First-principles data

We ran PET-OMAD-S (machine-learned potential) on AlSc2InN4 (space group P3m1, no. 156) (remark: without LO-TO splitting) and found that its highest-frequency Γ mode without LO–TO splitting is 738 cm⁻¹.

When CuNi2Co (space group C2/m, no. 12) (-2% biaxial strain in the (001) plane) is calculated with GGA-PBEsol, the magnetic moment per atom is 0.68 μB per atom.

We ran PET-OMat-S (machine-learned potential) on famatinite Cu3SbS4 (space group I-42m) and found that its volume per atom is 19.8 A^3/atom. Experimentally, it has a volume of 19.49 Å³/atom (diffraction).

When VMoW2S8 (space group Pmm2, no. 25) (+1% uniaxial strain along [001]) is calculated with PBE+D3(BJ), the electronic density of states near the Fermi level (within about 0.4 eV) is 0.242 states/eV per atom, the E(ε) − E(0) is 1.026 meV per atom and the stress along the uniaxial loading direction (positive for tension) is 2.142 GPa.

We ran GGA-PBE on Nb2SrLi2O7 (space group I4/mmm, no. 139) and found that its a is 3.978 Å, its lattice constant c is 18.32 Å, its crystallographic density D_x is 4.573 g/cc, its average nearest-neighbor distance is 2.045 Å, its shortest Li–neighbor distance in the first coordination shell is 2.074 Å and its longest Li–neighbour distance in the first coordination sphere is 2.074 Å. Experimentally, it has a = 3.958, c = 18.011 Å (diffraction).

When CuPbH4 (space group P4/mmm, no. 123) is calculated with GGA-PBEsol, the electronic density of states near the Fermi level (within about 0.2 eV) is 0.198 states/eV per atom, the C11 is 76.47 GPa, the C12 is 90.34 GPa, the C13 is 42.51 GPa, the C33 is 94.79 GPa and the C44 is -11.27 GPa.

When HfNb3S4O4 (space group Cmmm) is calculated with MACE-MPA-0 (machine-learned potential), the frequency of the lowest Γ-point optical mode (negative values denote imaginary frequencies) is -148.3 cm⁻¹.

When 1T-hafnium diselenide (space group P-3m1, no. 164) is calculated with PBE+D3(BJ), the compression modulus is 37 GPa.

We ran SCAN on MoTaS2Se2 (space group P3m1, no. 156) and found that its electronic density of states near the Fermi level (within about 0.2 eV) is 0.416 states/eV per atom.

We ran optB88-vdW on HfZrN2 (space group P4/mmm, no. 123) and found that its θ_D from the mean sound velocity is 549.8 K.

We ran GGA-PBEsol on a sheet of MoSe2 (-0.5% biaxial strain in its plane) and found that its frequency of the lowest Γ-point optical mode (negative values denote imaginary frequencies) is 168.1 cm⁻¹.

When AuGaS2 (space group P-6m2) is calculated with PBE+D3(BJ), the volume per atom is 23.1 A^3/atom.

When W3Ti (space group Ama2, no. 40) is calculated with PET-MAD-S 1.6 (machine-learned potential), the formation enthalpy is 0.00 eV per atom.

When ZnMgO2 (space group R3m, no. 160) (-1.2% biaxial strain in the (0001) plane) is calculated with PET-OMAD-S (machine-learned potential), the E(ε) − E(0) is 2.687 meV per atom and the average of the two in-plane principal stresses (tension taken as positive) is -3.013 GPa.

When Zn2Cd2HgS5 (space group R3m, no. 160) (+3% biaxial strain in the (0001) plane, other dimensions held) is calculated with GGA-PBEsol, the theoretical lowest direct band-gap energy E_dir is 0.496 eV.

When an ultrathin sheet of GeSb2SeTe3 (+2.4% uniaxial strain in its plane, at right angles to a shortest lattice vector) is calculated with LDA (remark: doubtful), the ionization potential (IP) is 5.77 eV.

When GaY2N3 (space group P3m1) is calculated with PBEsol0, the theoretical energy band gap is 2.19 eV.

We ran AM05 on Mn3Ge (space group Pm-3m, no. 221) and found that its formation enthalpy is -0.07 eV per atom.

We ran LDA on AgZn (space group P4/mmm) and found that its volume per atom is 14.6 A^3/atom. As measured, AgZn (Pm-3m) has a volume of 15.72 Å³/atom (diffraction).

When Zr3HfO8 (space group C222, no. 21) is calculated with GGA-PBEsol, the static dielectric constant ε_0 is 15.2.

We ran GGA-PBE on tetragonal tungsten(VI) oxide (space group P4/nmm, no. 129) and found that its Hill shear modulus is 90.87 GPa, its Hill-averaged Young's modulus is 228.2 GPa, its C11 is 333.0 GPa, its C12 is 190.4 GPa and its C13 is 83.68 GPa.

When Al3P2As (space group Cm, no. 8) (on the lattice of Ga3P2As) is calculated with r²SCAN, the harmonic mean of the directional hole effective masses is 0.421 m_0.

When rock-salt TaC (space group Fm-3m) is calculated with GGA-PBE, the electronic density of states near the Fermi level (within about 0.2 eV) is 0.312 states/eV per atom and the ⟨v_F⟩ is 9.639 10⁵ m/s.

When WGeSi (space group Cm, no. 8) (+2% biaxial strain in the (001) plane, other dimensions held) is calculated with PET-OMat-S (machine-learned potential), the E(ε) − E(0) is 15.30 meV per atom and the average of the two in-plane principal stresses (tension taken as positive) is 8.011 GPa.

We ran GGA-PBEsol on Ag5PdSn2 (space group Pm) and found that its formation enthalpy is -0.14 eV per atom.

We ran r²SCAN on GeSi7C8 (space group R3m) (-0.8% biaxial strain in the (0001) plane) and found that its harmonic mean of the directional hole effective masses is 0.585 m_0, its E(ε) − E(0) is 2.594 meV per atom and its average of the two in-plane principal stresses (tension taken as positive) is -5.021 GPa.

When an ultrathin sheet of indium monosulfide (on the lattice of InSe) is calculated with r²SCAN, the conduction band minimum below the vacuum level is 4.85 eV.

We ran GGA-PBE on rutile titanium dioxide (space group P4_2/mnm, no. 136) and found that its theoretical energy band gap is 1.89 eV. Experiment gives TiO2 (P42/mnm) a band gap of 2.9 eV (rutile, indirect).

We ran GGA-PBEsol on Co8SiGe3 (space group Imm2, no. 44) (at 4 GPa) and found that its volume per atom is 10.7 A^3/atom.

We ran LDA on LuLi2Cl5 (space group I4/m, no. 87) (-0.75% uniaxial strain along [110]) (remark: doubtful) and found that its conduction-band effective mass is 1.08 m_0.

When Pt2CoMn (space group Pmmm, no. 47) is calculated with PET-OMat-S (machine-learned potential), the volume per atom is 13.0 A^3/atom.

When cesium chloroplatinate (space group Fm-3m, no. 225) is calculated with r²SCAN, the static dielectric constant ε_0 is 5.0.